Within PET-MAD-S 1.6+D3(BJ) (machine-learned potential), CS$_{2}$ (carbon bisulfide) (R-3c) (remark: without LO-TO splitting) is found to have a highest optical phonon frequency at Γ of 1568 cm⁻¹. As measured, CS2 (Cmce) has a highest zone-centre phonon of 1530 cm⁻¹ (ATR infrared).

KNaPb2Br6 (R3) (+2.4% uniaxial strain along [1-100]) was studied in PBEsol (remark: without LO-TO splitting), where its highest optical phonon frequency at Γ equals 145 cm⁻¹.

Within r2SCAN+D3(BJ), Al$_{2}$AgCuC$_{2}$O$_{2}$Cl$_{8}$ (P1) (+1.5% uniaxial strain parallel to [010]) (remark: without LO-TO splitting) is found to have a highest optical phonon frequency at Γ of 2200 cm⁻¹.

ordered Sc$_{0.5}$In$_{0.5}$N (P2/m) was studied in LDA (remark: without LO-TO splitting), where its highest optical phonon frequency at Γ equals 615 cm⁻¹.

Within SevenNet-l3i5 (machine-learned potential), AlLiIrZr (F-43m) (remark: without LO-TO splitting) is found to have a highest optical phonon frequency at Γ of 312 cm⁻¹.

Within HSE12s, Ni$_{2}$ZrSi$_{2}$ (I4/mmm) (biaxial ε$_{∥}$ = -2.25%, (110) plane) (remark: without LO-TO splitting) is found to have a highest optical phonon frequency at Γ of 512 cm⁻¹.

Within r2SCAN+D3(BJ), WTaS$_{4}$ (P-6m2) (remark: without LO-TO splitting) is found to have a highest optical phonon frequency at Γ of 425 cm⁻¹.

Zn$_{5}$MgO$_{6}$ (P31m) was studied in PBEsol (remark: without LO-TO splitting), where its highest optical phonon frequency at Γ equals 534 cm⁻¹.

NaBrF$_{2}$ (P6$_{3}$/mmc) was studied in PBEsol (remark: without LO-TO splitting), where its highest optical phonon frequency at Γ equals 521 cm⁻¹.

HgCd$_{3}$S$_{2}$Te$_{2}$ (P3m1) (under 6 GPa pressure) was studied in PET-MAD-S 1.6 (machine-learned potential) (remark: without LO-TO splitting), where its highest optical phonon frequency at Γ equals 304 cm⁻¹.

Mg$_{2}$V$_{2}$O$_{7}$ (magnesium pyrovanadate) (C2/m) (biaxial ε$_{∥}$ = -1.5%, (100) plane) was studied in r2SCAN (remark: without LO-TO splitting), where its highest optical phonon frequency at Γ equals 947 cm⁻¹.

Within MACE-MPA-0 (machine-learned potential), InCu$_{2}$Mg$_{3}$ (P4/mmm) (lattice parameters set to Mg$_{3}$Au$_{2}$In values) (remark: without LO-TO splitting) is found to have a highest optical phonon frequency at Γ of 235 cm⁻¹.